Computed values

CsTaB2O6 (Pmn21); r²SCAN; volume 14.6 Å³ per atom [experiment: volume 14.41 Å³/atom (diffraction)]
Nb$_6$ON (R$\bar{3}$); r²SCAN; volume 14.9 Å³ per atom
Pd$_2$TiO$_6$ (P4$_2$/mnm); r2SCAN+U; enthalpy of formation -1.44 eV/atom
Ag$_3$In$_8$Ga (Pm$\bar{3}$m); r²SCAN; density ρ 7.47 g/cc; E$_{compound}$ − E$_{competing}$ phases 0 meV per atom; cohesive energy of the solid 2.60 eV/atom; density of states at the Fermi energy 0.32 per eV per atom
Zn$_2$GeSiN$_4$ (P2$_1$); r²SCAN; volume 10.8 Å³ per atom
Tl$_4$Zr$_3$Se$_8$ (R$\bar{3}$m); r2SCAN+rVV10; density ρ 7.09 g/cc; E$_{compound}$ − E$_{competing}$ phases 68 meV per atom; cohesive energy of the solid 4.35 eV/atom
K2Al4SnTe8 (C2); r²SCAN; calculated band gap 1.84 eV
Mg$_2$NbO$_2$F$_3$ (Pmn2$_1$); r2SCAN, for its lowest face; surface energy γ 0.59 J/m^2